Calculated properties

In the lab, PbS (Fm-3m) shows a volume of 25.98 Å³/atom (200 K, diffraction). Within PET-OMat-S (machine-learned potential), galena (PbS) (Fm-3m) (started as Pmmn) is found to have a volume of 27 A^3/atom.